Ti2CS in P63/mmc / r²SCAN, Reuss's bound at 300 K / bulk modulus B$_0$: 181 GPa; vs experiment: bulk modulus 191 GPa (powder, synchrotron X-ray diffraction in a diamond anvil cell to 47 GPa)
Pd2ZrGa in Fm-3m / MS2 / lattice parameter along the a axis: 6.385 angstrom; vs experiment: a = 6.375 Å (polycrystal, powder XRD)
wurtzite CdSe in No. 186 / PBEsol / electronic dielectric constant: 7.88; vs experiment: electronic permittivity 6.1 (wurtzite, averaged)
Y5Si3 in P63/mcm / BLYP / formation energy: -0.7 eV atom⁻¹
YMnO3 in P63cm / r²SCAN+rVV10 / cohesive energy: 6.36 eV atom⁻¹
V2AlC MAX phase in P63/mmc / r²SCAN+D3 / bulk modulus B$_0$: 194 GPa; vs experiment: bulk modulus 152 GPa (polycrystal, ultrasonic speeds of sound)
cubic CsSnCl3 in Pm-3m / r²SCANh / lattice parameter along the a axis: 5.565 angstrom; vs experiment: a = 5.504 Å (diffraction)
CoTiO3 in R-3 / BLYP / spin moment per Co atom: 2.43 μB; vs experiment: ordered moment 3.08 μB (for Co, at 1.5 K, by neutron diffraction, on a powder)
3C-AlN / LDA / theoretical minimum direct band gap: 4.39 eV; vs experiment: AlN (F-43m): smallest direct gap 5.93 eV (film, spectroscopic ellipsometry)
D023 ZrAl3 in I4/mmm / r²SCANh / formation energy: -0.6 eV atom⁻¹; vs experiment: formation enthalpy -206 kJ/mol (at 298 K, by solution calorimetry)
ZrSi2 in Cmcm / BLYP / average volume per atom: 18 Å^3/atom; vs experiment: volume 16.79 Å³/atom (diffraction)
tantalum chloride (TaCl$_5$) in No. 12 / PBE0 / formation energy: -1.5 eV atom⁻¹; vs experiment: formation enthalpy -206 kcal/mol
BiCuOSe in No. 129 / RPBE / P-wave velocity: 3.45 km s⁻¹ / S-wave velocity V$_S$: 1.70 km s⁻¹ / Θ$_D$: 212 K; vs experiment: longitudinal speed of sound 3290 m/s (298 K), transverse speed of sound 1900 m/s (298 K), Debye temperature 243 K (298 K, from elastic constants)
LaNi in Cmcm / LAK / formation energy: -0.1 eV atom⁻¹; vs experiment: formation enthalpy -49.6 kJ/mol (CrB type)
wulfenite (PbMoO4) in I41/a, on the r2SCAN+rVV10 structure / r2SCAN / electronic dielectric constant: 5.03
KYbSiS$_4$ in No. 4 / B3LYP / formation energy: -1.4 eV atom⁻¹
TbN in Fm-3m / LDA / formation energy: -2.0 eV atom⁻¹; vs experiment: formation enthalpy -350 kJ/mol (powder, 298 K, oxide melt solution calorimetry)
rock-salt NaF / PBE / formation energy: -2.7 eV atom⁻¹; vs experiment: formation enthalpy -137.1 kcal/mol (villiaumite)
PtS in P42/mmc / LAK / lattice parameter along the a axis: 3.557 angstrom / cell parameter along the c axis: 6.146 angstrom; vs experiment: a = 3.47, c = 6.11 Å (X-ray powder diffraction)
rhenium oxide (Re$_2$O$_7$) in No. 19 / optB86b-vdW / average volume per atom: 14 Å^3/atom; vs experiment: volume 14.38 Å³/atom (diffraction)
monoclinic Cu$_2$GeS$_3$, structure from r2SCAN relaxation / HSE06 / theoretical energy gap: 1.2 eV; vs experiment: band gap 1.65 eV (powder, 295 K, quantum-efficiency edge)
CsDyZnTe3 in Cmcm / optB86b-vdW / formation energy: -1.1 eV atom⁻¹
alpha-CsCl in Pm-3m, on the r2SCAN+rVV10 structure / HSE06 / theoretical minimum direct band gap: 6.66 eV; vs experiment: band gap 8.0 eV
rock-salt RbF in Fm-3m / r2SCAN / highest vibrational frequency at Γ including longitudinal-transverse optical splitting: 271 cm-1 / LO phonon frequency at Γ: 271 cm-1; vs experiment: zone-centre LO phonon 286 cm⁻¹ (NaCl structure, 80 K, inelastic neutron scattering)